First-principles data

HSE06 gives SrBrI [P4/nmm] a theoretical E$_g$ of 4.75 eV. Experiment gives SrBrI (Pnma) an optical gap of 5.7 eV (78 K). HSE06 predicts that BaNiSn$_3$ [I4mm] ((001) plane strained biaxially by +1%) has a theoretical E$_g$ of 0.00 eV.